First-principles data

Crystal & Symmetry & System & observed & Method & Remark & Result \\
\hline
Sc3CoAg2 & P4/mmm & - & - & MGGAC & - & average DOS within approximately ±0.2 eV of the Fermi level 0.610 states/eV per atom; spin polarization ratio near the Fermi energy 12.72 %; max. atomic spin moment m$_{s}$ 1.376 μ_B \\
A15 V3Au & Pm-3n & - & - & WC & - & average DOS within approximately ±0.2 eV of the Fermi level 1.782 states/eV per atom; Hill-averaged shear modulus G$_{H}$ 71.64 GPa; Young's modulus (Voigt–Reuss–Hill average) 193.1 GPa; elastic stiffness c11 379.0 GPa; elastic stiffness c12 127.6 GPa; elastic stiffness c44 48.26 GPa \\
hexagonal TaCu$_{5}$ & No. 189 & +3% uniaxial strain along [0001], other dimensions held & - & DFT (r2SCAN) & - & average DOS within approximately ±0.2 eV of the Fermi level 0.371 states/eV per atom; stress along the uniaxial loading direction (positive for tension) 7.800 GPa \\
tetragonal Hf$_{2}$OsPdP$_{2}$ & No. 115 & - & - & DFT-PBEsol & - & average DOS within approximately ±0.2 eV of the Fermi level 0.021 states/eV per atom; Hill-averaged shear modulus G$_{H}$ 51.91 GPa; Young's modulus (Voigt–Reuss–Hill average) 141.7 GPa; elastic stiffness c11 260.9 GPa; elastic stiffness c12 119.4 GPa; elastic stiffness c13 148.4 GPa \\
rhombohedral Ir$_{3}$AlB & No. 166 & on the lattice of Ir3InB & - & DFT-PBEsol & - & average DOS within approximately ±0.2 eV of the Fermi level 0.633 states/eV per atom \\
Ti4VIn3 & I4/mmm & - & - & hybrid DFT (HSE06) & - & average DOS within approximately ±0.2 eV of the Fermi level 0.380 states/eV per atom \\
hexagonal AlB$_{2}$ & No. 191 & +2% uniaxial strain along [1-100] & - & GW (G₀W₀@PBEsol) & - & average DOS within approximately ±0.2 eV of the Fermi level 0.117 states/eV per atom \\
tetragonal Pt$_{2}$CoAl$_{2}$ & No. 139 & - & - & optB86b-vdW & - & average DOS within approximately ±0.2 eV of the Fermi level 0.895 states/eV per atom; spin polarization ratio near the Fermi energy -70.10 %; max. atomic spin moment m$_{s}$ 1.590 μ_B \\
orthorhombic MgSc$_{3}$Se & No. 65 & - & - & DFT (r2SCAN) & - & average DOS within approximately ±0.2 eV of the Fermi level 0.742 states/eV per atom \\
AlGaTe2 & P4/nmm & -1.5% biaxial strain in the (001) plane, other dimensions held & - & rev-vdW-DF2 & doubtful: the k-mesh, or the interpolation on it, may be too coarse & average DOS within approximately ±0.2 eV of the Fermi level 0.434 states/eV per atom \\
Ga5N2Sb3 & Cm & - & - & DFT-PBEsol & - & average DOS within approximately ±0.2 eV of the Fermi level 0.113 states/eV per atom \\
tetragonal ZrHfSi & No. 139 & - & - & DFT-PBEsol & - & average DOS within approximately ±0.2 eV of the Fermi level 0.587 states/eV per atom; Hill-averaged shear modulus G$_{H}$ 69.16 GPa; Young's modulus (Voigt–Reuss–Hill average) 177.5 GPa; elastic stiffness c11 187.1 GPa; elastic stiffness c12 136.1 GPa; elastic stiffness c13 72.31 GPa \\
orthorhombic Hf$_{3}$TiN$_{2}$ & No. 38 & +1% biaxial strain in the (001) plane & - & HSEsol & - & average DOS within approximately ±0.2 eV of the Fermi level 0.319 states/eV per atom \\
tetragonal CoSe & No. 87 & - & - & DFT-PBEsol & - & average DOS within approximately ±0.2 eV of the Fermi level 0.768 states/eV per atom \\
FeAgO4 & I-4 & +1.6% biaxial strain in the (100) plane & - & PBEsol+SOC & - & average DOS within approximately ±0.2 eV of the Fermi level 0.570 states/eV per atom; max. atomic spin moment m$_{s}$ 0.703 μ_B; max. abs. orbital moment on a single atom 0.015 μ_B \\
orthorhombic Sn$_{2}$HgSeTe$_{2}$ & No. 44 & - & - & hybrid DFT (HSE06) & - & average DOS within approximately ±0.2 eV of the Fermi level 0.287 states/eV per atom \\
Hf2Pb2C & R-3m & - & - & DFT-PBEsol & - & average DOS within approximately ±0.2 eV of the Fermi level 0.609 states/eV per atom \\
tetragonal Ta$_{2}$IrGe$_{2}$ & No. 127 & - & - & vdW-DF-cx & - & average DOS within approximately ±0.2 eV of the Fermi level 0.799 states/eV per atom \\
orthorhombic Rh$_{3}$NiAl$_{6}$ & No. 38 & - & - & rev-vdW-DF2 & - & average DOS within approximately ±0.2 eV of the Fermi level 0.447 states/eV per atom \\
monoclinic ReMo₂S₄Se₂ & Cm & - & - & mBEEF & doubtful: the average over energy may be far from the value at the Fermi level itself, and can even change the other way & average DOS within approximately ±0.2 eV of the Fermi level 0.555 states/eV per atom \\
hexagonal CuAg$_{6}$Sb$_{2}$ & No. 189 & - & - & SG4 & doubtful & average DOS within approximately ±0.2 eV of the Fermi level 0.322 states/eV per atom \\
orthorhombic NiPt & No. 38 & +1% uniaxial strain along [001], other dimensions held & unstrained Ni0.5Pt0.5 (alloy, Fm-3m): ordered moment 0.28 μB (for Ni, magnetic diffuse neutron scattering) & DFT-PBEsol & - & average DOS within approximately ±0.2 eV of the Fermi level 1.687 states/eV per atom; spin polarization ratio near the Fermi energy -65.42 %; max. atomic spin moment m$_{s}$ 0.795 μ_B; strain energy 1.468 meV/atom; stress along the uniaxial loading direction (positive for tension) 3.585 GPa \\
monoclinic NiAgCu$_{6}$ & No. 10 & at 5 GPa & - & HSEsol+SOC & - & average DOS within approximately ±0.2 eV of the Fermi level 0.232 states/eV per atom \\
tetragonal Fe$_{4}$Pt$_{4}$Ni & No. 139 & - & - & DFT (LDA) & - & average DOS within approximately ±0.2 eV of the Fermi level 1.161 states/eV per atom; spin polarization ratio near the Fermi energy -37.58 %; max. atomic spin moment m$_{s}$ 2.693 μ_B \\